First-principles data

GW (G₀W₀@PBE) run on ordered Sn0.5Si0.5C (P63mc), uniaxial ε_[0001] = -1.5%, ε_⊥ = 0 finished: calculated E_g^dir = 3.038 eV
LDA run on pyrite-type ZnSe2 finished: calculated E_g^dir = 0.810 eV
HSE06@PBE run on WSeS (Cm), +2% biaxial strain in the (001) plane finished: calculated E_g^dir = 1.281 eV; vs experiment: WSeS (alloy, P63/mmc): optical gap 1.77 eV (1 layer, micro-photoluminescence peak)
r2SCAN+rVV10 run on Re1 S4 Ta1, two-dimensional (2D) nanosheet finished: calculated E_g^dir = 1.696 eV
LDA run on Lu2 O9 Sc3 Y1 (P3m1), +3% biaxial strain parallel to (0001) finished: calculated E_g^dir = 3.581 eV
HSEsol run on ordered Mg0.8Zn0.2O (I4/m) finished: calculated E_g^dir = 5.266 eV
HSE06@PBE run on tetragonal NaNbO3 (P4/mbm) finished: calculated E_g^dir = 3.806 eV; vs experiment: NaNbO3 (Pbcm): smallest direct gap 4.45 eV (295 K, spectroscopic ellipsometry)
HSE06@PBE run on O6 Pb1 Sn1 Sr2 (C2/m), ε_biax = +4.5% in the (001) plane, all other strains zero finished: calculated E_g^dir = 1.414 eV
PBE run on HfSe2, sheet finished: calculated E_g^dir = 1.492 eV
GLLB-SC run on Cs3Sb2I9 (P-3m1) finished: calculated E_g^dir = 2.544 eV
PBEsol run on O6 P2 Zn1 (C2/c) finished: calculated E_g^dir = 4.835 eV
rev-vdW-DF2 run on ScB5N6 (Cm) finished: calculated E_g^dir = 3.084 eV
GW (G₀W₀@PBE) run on wurtzite GaN (P63mc), -2% uniaxial strain along [0001] finished: calculated E_g^dir = 3.183 eV; vs experiment: unstrained GaN (P63mc): band gap 3.5 eV (bulk)
LDA run on ZrGeO4 (P-4m2) finished: calculated E_g^dir = 0.906 eV
PBE+D4 run on Al3 As2 P1 (Imm2), at the lattice parameters of Ga3PAs2 finished: calculated E_g^dir = 1.644 eV
PBE0@PBE run on Al1 Lu1 O3 (R3m), ε_biax = -3% in the (0001) plane, all other strains zero finished: calculated E_g^dir = 6.732 eV